Simulation summary

crystal & symmetry & case & functional & remark & result & experiment \\
\hline
MgZnF4 & I41md & - & PET-MAD-S 1.6+D3(BJ) (machine-learned potential) & - & atomic volume 11 Å^3/atom & - \\
caesium aluminate (CsAlO$_2$) & I4$_1$/amd, no. 141 & Hg$_{\mathrm{Al}}$, 1-in-8 doping, with -1% equibiaxial strain parallel to (001) & GGA-PBE & - & net spin magnetic moment per cell 1 Bohr magnetons; max. atomic spin moment m$_s$ 0.162 Bohr magnetons & - \\
Ru$_2$CoCu & Pmmm, no. 47 & - & SevenNet-l3i5 (machine-learned potential) & - & formation energy 0.3 eV atom⁻¹ & - \\
Si3GeC2 & Pm & - & GGA-PBE & - & density of states N(E) averaged over approximately E$_F$ ± 0.4 eV 0.107 states/eV per atom; enthalpy of mixing ΔH$_{mix}$ from the Pm end members SiGe and SiC 17.31 meV per atom & - \\
YAg$_4$In & F$\bar{4}$3m, no. 216 & - & GGA-PBEsol & doubtful: it includes the strain energy of another functional's geometry & formation energy -0.3 eV atom⁻¹ & - \\
Hf$_2$W$_3$Ti$_3$Si$_8$ & Pmm2, no. 25 & - & PET-MAD-S 1.6 (machine-learned potential) & doubtful: it relaxed to a cell whose proportions differ from the given one's by over 8% & formation energy -0.3 eV atom⁻¹ & - \\
CuAu-ordered GaAlAs2 & P-4m2 & - & PET-OMAD-S (machine-learned potential) & - & atomic volume 23 Å^3/atom & - \\
(100) Hf$_3$CN$_2$ surface & C2/m, no. 12 & thickness t = 4.9 Å & r²SCAN & doubtful: it includes the strain energy of another functional's geometry & surface formation energy 3.8 J m-2 & - \\
(010) Ga$_4$AlPAs$_4$ surface & Cm, no. 8 & thickness t = 7.9 Å & HSE06@PBE & - & theoretical direct gap E$_g$,dir 1.984 eV & - \\
Hf2ZrTi2N5 & Imm2 & - & GGA-PBEsol & - & lattice parameter a 3.114 angstrom; unit-cell edge length b 4.422 angstrom; unit cell dimension c 15.54 angstrom; calculated density 9.529 g/cm3; mean NN distance 2.166 angstrom; minimum distance between any two atoms 2.095 angstrom & - \\
Hf$_4$Zr$_2$C$_3$N$_3$ & Cm, no. 8 & Vac$_{\mathrm{Hf}}^{0}$ (next to 3 C and 3 N), 24-atom cell, chemical potentials of the pure elements & r²SCAN & - & defect formation energy 5.5 eV & - \\
Ta$_6$B$_4$AlSi & C2/m, no. 12 & - & PET-MAD-S 1.6 (machine-learned potential) & doubtful: the cell and its end members may not have kept one structure & enthalpy of mixing ΔH$_{mix}$ from the P$\bar{3}$m1 end members Ta$_3$B$_2$Si and Ta$_3$B$_2$Al 10.28 meV per atom & - \\
gamma-indium(II) selenide & R3m, no. 160 & nanosheet, 2L & r2SCAN+rVV10 & - & EA 4.5 eV & InSe (layered, R3m): electron affinity = 4.45 eV (few layers) \\
(001) Ti$_3$CN$_2$ surface & Immm, no. 71 & thickness t = 13.5 Å & r²SCAN & - & density of states N(E) averaged over approximately E$_F$ ± 0.2 eV 0.374 states/eV per atom & - \\
NbMoS$_4$ & P$\bar{6}$m2, no. 187 & W$_{\mathrm{Nb}}$, 1-in-4 doping, with +3% equibiaxial strain parallel to (0001) & PBE+D3(BJ) & - & lattice parameter a 3.323 angstrom; unit cell dimension c 11.86 angstrom; average bond length at the dopant site (6 nearest neighbors) 2.431 angstrom; atomic volume change ΔΩ/Ω$_0$ -0.221 % & - \\
ZnTe & F-43m & - & PET-OMat-S+D3(BJ) (machine-learned potential) & - & formation energy -0.4 eV atom⁻¹ & formation enthalpy = -120.5 kJ/mol (zincblende, 298 K) \\
Zn$_2$SeTe & P3m1, no. 156 & Vac$_{\mathrm{Te}}^{0}$, 36 atoms/cell & PBE0@PBE & - & theoretical widest band gap in the vicinity of the Fermi level 2.543 eV; theoretical HOMO-LUMO gap 2.543 eV & undoped ZnSe0.5Te0.5 (alloy, F-43m): band gap = 2.3 eV \\
CdSb & Pbca & (001) surface, 4.4 Å film & GGA-PBE & - & EA 3.4 eV & - \\
ScAl & R-3m & Zn substituting for Al, under +4.5% of biaxial strain in the (111) plane, 1 in 16 & r²SCAN & - & substitutional energy 0.1 eV & - \\
(10$\bar{1}$0) hexagonal gallium monophosphide surface & - & thickness t = 13.5 Å & HSE06@PBE & - & EA 3.6 eV & GaP (cubic, F-43m): electron affinity = 4 eV \\
CuAu-ordered InGaSb2 & P-4m2 & - & PET-MAD-S 1.6+D3(BJ) (machine-learned potential) & - & atomic volume 31 Å^3/atom & - \\
In$_3$GaTe$_2$Se$_2$ & P3m1, no. 156 & - & HSE06@PBE & - & theoretical widest band gap in the vicinity of the Fermi level 0.681 eV; theoretical HOMO-LUMO gap 0.681 eV & - \\
(0001) hcp titanium surface & - & thickness t = 20.4 Å & DFT-LDA & - & mean NN distance 2.748 angstrom; slab thickness d between the centres of the outermost atoms 17.93 angstrom; minimum distance between any two atoms 2.682 angstrom & - \\
monoclinic HfTaS2Te2 & P2/m & atomically thin sheet, 2-layer & r2SCAN+D3(BJ) & - & density of states N(E) averaged over approximately E$_F$ ± 0.2 eV 0.480 states/eV per atom & - \\
Zr$_3$O & R$\bar{3}$c, no. 167 & P$_{\mathrm{O}}$, sublattice concentration 1/8 & BLYP & - & density of states N(E) averaged over approximately E$_F$ ± 0.4 eV 0.713 states/eV per atom & - \\
Al$_2$CS & R3m, no. 160 & As$_{\mathrm{S}}$, doped with 25% arsenic & GGA-PBEsol & - & lattice parameter a 3.456 angstrom; unit cell dimension c 18.26 angstrom; average bond length at the dopant site (4 nearest neighbors) 2.391 angstrom; atomic volume change ΔΩ/Ω$_0$ 2.314 % & - \\
Janus PtSSe & P3m1 & - & PBE+D3(BJ) & - & atomic volume 18 Å^3/atom & - \\
BiNbC$_2$ & R3m, no. 160 & nanosheet, 1L & PET-OMat-S+D3(BJ) (machine-learned potential) & - & cleavage energy 0.6 J m-2 & - \\
GST-124 (GeSb$_2$Te$_4$) & R3m, no. 160 & nanosheet, 1L & rev-vdW-DF2 & doubtful & EA 4.4 eV & - \\
TiRuO4 & Cmmm & (010) surface, 10.0 Å film & r²SCAN & - & density of states N(E) averaged over approximately E$_F$ ± 0.2 eV 0.261 states/eV per atom; spin polarisation near the Fermi level -89.81 %; max. atomic spin moment m$_s$ 1.175 Bohr magnetons & - \\
(010) Sb$_4$Se$_3$Te$_3$ surface & C2/m, no. 12 & thickness t = 4.1 Å & GGA-PBEsol & - & E$_{vac}$ − E$_{VBM}$ 4.7 eV & - \\
Mg$_6$TeSeO$_{12}$ & R$\bar{3}$, no. 148 & - & HSE06@PBE & - & theoretical bandgap 4.5 eV & - \\